Calculated properties

compound & space group & case & experiment & functional & remark & result \\
\hline
rhombohedral Ca$_{2}$PtNi$_{3}$ & No. 166 & - & - & HSE06 & - & bulk modulus B$_{0}$ 106 GPa \\
L12 Ni3Sn & Pm-3m & -1.2% uniaxial strain along [001] & - & MS-B86bl & doubtful: the average over energy may be far from the value at the Fermi level itself, and can even change the other way & electronic density of states near the Fermi level (within about 0.2 eV) 0.661 states/eV per atom \\
tetragonal Yb$_{2}$Eu$_{2}$Bi$_{2}$O & No. 139 & under biaxial strain of +1.5% in the (001) plane & - & PBEsol & - & strain perpendicular to the (001) plane -0.741 % \\
Na2Ga2SeTe3 & Fmm2 & - & - & SevenNet-l3i5 (machine-learned potential) & - & average volume per atom 28.2 Å^3/atom \\
CaV2O4 & Pnma & - & - & r²SCAN & doubtful: the average over energy may be far from the value at the Fermi level itself, and can even change the other way & electronic density of states near the Fermi level (within about 0.4 eV) 0.417 states/eV per atom \\
tetragonal WMo$_{4}$Ge$_{3}$ & No. 140 & - & - & PBEsol & - & average volume per atom 14.9 Å^3/atom \\
tetragonal V$_{2}$FeNi$_{3}$ & No. 123 & at the lattice parameters of Mn$_{2}$FeNi$_{3}$ & - & PBEsol & - & average nearest-neighbor distance 2.434 Å; mean distance between the vanadium site and the 12 closest atoms 2.477 Å \\
hexagonal W$_{3}$VSe$_{8}$ & No. 187 & - & - & r2SCAN+D3(BJ) & - & largest on-site spin moment 1.072 μB \\
Mg2Zn5O7 & Imm2 & Imm2 order with 43% unlike pairs & - & MACE-MPA-0 (machine-learned potential) & - & average volume per atom 12.3 Å^3/atom \\
C12H9NOS2 & P21/c & - & - & HSE06+D3 & - & cell length a 6.801 Å; unit cell dimension b 7.376 Å; lattice parameter c 22.12 Å; mass density 1.484 g cm⁻³; average nearest-neighbor distance 1.203 Å; angle between the a and c axes of the conventional cell 94.08 deg \\
monoclinic K$_{2}$Se$_{5}$ & No. 12 & - & - & WC & - & formation energy from the elements -0.67 eV atom⁻¹ \\
orthorhombic Co$_{6}$Fe$_{3}$Al$_{2}$In & No. 71 & -1.5% axial strain in the [100] direction & - & PBEsol & - & distance from indium to the furthest atom in its first coordination sphere 2.905 Å; average lateral strain 0.463 % \\
Ca4Ir2PdPtN4 & Fmmm & - & - & PET-OMat-S (machine-learned potential) & - & average volume per atom 17.1 Å^3/atom \\
triclinic C$_{30}$H$_{12}$O$_{4}$ & No. 2 & at 6 GPa & C30H12O4 (P-1): a = 8.91, b = 9.404, c = 11.968 Å (single crystal, 100 K, synchrotron single-crystal X-ray diffraction, on the paper's own axes) & rVV10 & - & cell length a 8.416 Å; unit cell dimension b 9.022 Å; lattice parameter c 11.15 Å; mass density 1.990 g cm⁻³; average nearest-neighbor distance 1.217 Å; shortest C–neighbor distance in the first coordination shell 1.077 Å \\
orthorhombic TiAu$_{6}$Al$_{6}$ & No. 71 & - & - & r²SCAN & - & average volume per atom 17.4 Å^3/atom \\
orthorhombic Al$_{3}$B$_{2}$As$_{5}$ & No. 44 & - & - & MS0 & - & hole effective mass (harmonic mean over directions) 0.258 m_e \\
triclinic C$_{14}$H$_{16}$Cu$_{2}$N$_{8}$S$_{4}$ & No. 2 & at 0.5 GPa & - & HSE06+D3(BJ) & - & net magnetization 0.05 μB per atom \\
cubic VRh$_{3}$ & No. 221 & (001) biaxial strain, ε$_{∥}$ = +1.6%, ε$_{⊥}$ = 0 & - & r²SCAN & - & mean Fermi speed 4.902 10⁵ m/s; strain energy E$_{s}$ 12.90 meV atom⁻¹; direction-averaged in-plane stress σ$_{ip}$ (positive for tension) 9.342 GPa \\
rhombohedral InGa$_{3}$BAs$_{5}$ & No. 160 & at 6 GPa & - & mBEEF & - & calculated electronic band gap 0.00 eV \\
cubic HfPdNiAl & No. 216 & - & - & HSE06 & - & electronic density of states near the Fermi level (within about 0.2 eV) 0.505 states/eV per atom; mean Fermi speed 5.103 10⁵ m/s \\
tetragonal K$_{2}$HgSnSe$_{4}$ & No. 121 & - & - & HSE06 & - & formation energy from the elements -0.83 eV atom⁻¹ \\
orthorhombic Nb$_{3}$TiN$_{3}$ & No. 71 & - & - & SevenNet-l3i5 (machine-learned potential) & - & formation energy from the elements -1.08 eV atom⁻¹ \\
tetragonal Ti$_{2}$TaNbNi$_{2}$Ga$_{10}$ & No. 139 & - & - & r²SCAN & - & electronic density of states near the Fermi level (within about 0.4 eV) 0.645 states/eV per atom \\
rhombohedral InSnSe & No. 166 & - & - & SevenNet-l3i5+D3(BJ) (machine-learned potential) & - & average volume per atom 31.3 Å^3/atom \\